First-principles data

Task: estimate the GFN1-xTB (tight binding) result for a two-dimensional (2D) nanosheet of ZrPtS4 (+1% uniaxial strain in its plane, at right angles to a shortest lattice vector) (remark: without LO-TO splitting).
Answer: highest-frequency Γ mode without LO–TO splitting 308 1/cm

Q: What does DFT-PBEsol give for rock-salt VC in Fm-3m (at 15 GPa) (remark: without LO-TO splitting)?
A: The highest-frequency Γ mode without LO–TO splitting is 620 1/cm.

Task: estimate the SevenNet-0 (machine-learned potential) result for FeCo2Pd in P4mm (remark: without LO-TO splitting).
Answer: highest-frequency Γ mode without LO–TO splitting 285 1/cm

Q: What does MACE-MPA-0 (machine-learned potential) give for Pd2Ni2GeSi in P-6m2 (remark: without LO-TO splitting)?
A: The highest-frequency Γ mode without LO–TO splitting is 296 1/cm.

Task: estimate the SevenNet-0 (machine-learned potential) result for SrPbTi2O6 in I4mm (remark: without LO-TO splitting).
Answer: highest-frequency Γ mode without LO–TO splitting 782 1/cm

Task: estimate the r²SCAN+D3(BJ) result for rutile TiO2 in P42/mnm (-1% biaxial strain in the (001) plane) (remark: without LO-TO splitting).
Answer: highest-frequency Γ mode without LO–TO splitting 840 1/cm
Experiment gives unstrained TiO2 (P42/mnm) a highest zone-centre phonon of 828 cm⁻¹ (300 K, polarised Raman).

Q: What does DFT-PBE give for tetrataenite (NiFe) (-0.5% biaxial strain in the (001) plane) (remark: without LO-TO splitting)?
A: The highest-frequency Γ mode without LO–TO splitting is 286 1/cm.

Task: estimate the DFT-r2SCAN result for BaCaTi2O6 in I-42m (on the lattice of SrCaTi2O6) (remark: without LO-TO splitting).
Answer: highest-frequency Γ mode without LO–TO splitting 838 1/cm

Task: estimate the DFT-PBEsol result for tetragonal perovskite BaTiO3 (+1% biaxial strain in the (001) plane, other dimensions held) (remark: without LO-TO splitting).
Answer: highest-frequency Γ mode without LO–TO splitting 522 1/cm
Experimentally, unstrained BaTiO3 (P4mm) has a highest zone-centre phonon of 515 cm⁻¹ (single crystal, Raman).

Q: What does PET-OMat-S (machine-learned potential) give for SrAu5 in P6/mmm (-1.5% uniaxial strain along [0001]) (remark: without LO-TO splitting)?
A: The highest-frequency Γ mode without LO–TO splitting is 159 1/cm.

Task: estimate the PET-OMat-S (machine-learned potential) result for KRbSn2I6 in P4/mmm (remark: without LO-TO splitting).
Answer: highest-frequency Γ mode without LO–TO splitting 111 1/cm

Q: What does MACE-MPA-0 (machine-learned potential) give for CaCu2GeSe4 in I-4 (remark: without LO-TO splitting)?
A: The highest-frequency Γ mode without LO–TO splitting is 224 1/cm.

Q: What does CHGNet 0.3.0 (machine-learned potential) give for LaSbRu2O6 in R32 (remark: without LO-TO splitting)?
A: The highest-frequency Γ mode without LO–TO splitting is 530 1/cm.

Q: What does EAM (force field) give for dhcp Al (remark: without LO-TO splitting)?
A: The highest-frequency Γ mode without LO–TO splitting is 303 1/cm.

Q: What does MACE-MPA-0+D3(BJ) (machine-learned potential) give for HfNiGe in F-43m (+2% biaxial strain in the (001) plane) (remark: without LO-TO splitting)?
A: The highest-frequency Γ mode without LO–TO splitting is 222 1/cm.

Q: What does MACE-MPA-0 (machine-learned potential) give for In2AlAs3 in I-4m2 (-3% uniaxial strain along [110], other dimensions held) (remark: without LO-TO splitting)?
A: The highest-frequency Γ mode without LO–TO splitting is 335 1/cm.

Task: estimate the DFT (LDA) result for 1T-NiTe2 in P-3m1 (-2% biaxial strain in the (0001) plane) (remark: without LO-TO splitting).
Answer: highest-frequency Γ mode without LO–TO splitting 233 1/cm

Task: estimate the MACE-MPA-0 (machine-learned potential) result for a sheet of LaI2 (remark: without LO-TO splitting).
Answer: highest-frequency Γ mode without LO–TO splitting 133 1/cm

Task: estimate the MACE-MPA-0 (machine-learned potential) result for Li2ScTaIr4 in R-3m (remark: without LO-TO splitting).
Answer: highest-frequency Γ mode without LO–TO splitting 448 1/cm

Task: estimate the DFT-PBEsol result for ZrRuN2 in R-3m (+3% uniaxial strain along [11-20], other dimensions held) (remark: without LO-TO splitting).
Answer: highest-frequency Γ mode without LO–TO splitting 592 1/cm

Task: estimate the rev-vdW-DF2 result for MgZnCl4 in P-4m2 (remark: without LO-TO splitting).
Answer: highest-frequency Γ mode without LO–TO splitting 405 1/cm

Q: What does MACE-MPA-0 (machine-learned potential) give for Ge3Si in P3m1 (remark: without LO-TO splitting)?
A: The highest-frequency Γ mode without LO–TO splitting is 340 1/cm.

Q: What does DFT-PBEsol give for CrN in P63/mmc (remark: without LO-TO splitting)?
A: The highest-frequency Γ mode without LO–TO splitting is 675 1/cm.
In experiments on CrN (Fm-3m), the highest zone-centre phonon is 403 cm⁻¹ (film, 300 K, far-infrared ellipsometry).

Task: estimate the DFT (LDA) result for wurtzite AlN in P63mc (+1.6% uniaxial strain along [0001], other dimensions held) (remark: without LO-TO splitting).
Answer: highest-frequency Γ mode without LO–TO splitting 715 1/cm
In the lab, AlN (F-43m) shows a highest zone-centre phonon of 646 cm⁻¹ (film, infrared spectroscopic ellipsometry).

Q: What does DFT-PBE give for CsLiCrO4 in F-43m (remark: without LO-TO splitting)?
A: The highest-frequency Γ mode without LO–TO splitting is 914 1/cm.

Q: What does DFT-PBE give for stishovite (SiO2) in P42/mnm (+2.4% uniaxial strain along [110], other dimensions held) (remark: without LO-TO splitting)?
A: The highest-frequency Γ mode without LO–TO splitting is 883 1/cm.
In the lab, unstrained SiO2 (P42/mnm) shows a highest zone-centre phonon of 966.2 cm⁻¹ (Raman).

Task: estimate the DFT-PBE result for a two-dimensional (2D) nanosheet of CdI2 (remark: without LO-TO splitting).
Answer: highest-frequency Γ mode without LO–TO splitting 152 1/cm

Task: estimate the DFT-PBE result for PbTiO3 in Amm2 (+1.5% biaxial strain in the (001) plane) (remark: without LO-TO splitting).
Answer: highest-frequency Γ mode without LO–TO splitting 578 1/cm
Experimentally, unstrained PbTiO3 (tetragonal, P4mm) has a highest zone-centre phonon of 794 cm⁻¹ (single crystal, A1(LO3) mode, Raman).

Q: What does optB88-vdW give for Si2CGe in Pmm2 (remark: without LO-TO splitting)?
A: The highest-frequency Γ mode without LO–TO splitting is 588 1/cm.

Q: What does PET-MAD-S 1.6 (machine-learned potential) give for TaP in P-6m2 (remark: without LO-TO splitting)?
A: The highest-frequency Γ mode without LO–TO splitting is 357 1/cm.
In the lab, TaP (non-centrosymmetric body-centred tetragonal (NbAs type), I41md) shows a highest zone-centre phonon of 410.9 cm⁻¹ (single crystal, 300 K, polarized micro-Raman).

Task: estimate the DFT-PBE result for TlAlSb2 in P-4m2 (remark: without LO-TO splitting).
Answer: highest-frequency Γ mode without LO–TO splitting 288 1/cm

Q: What does SevenNet-l3i5 (machine-learned potential) give for Pb3ZrTi2O9 in P4/mmm (remark: without LO-TO splitting)?
A: The highest-frequency Γ mode without LO–TO splitting is 709 1/cm.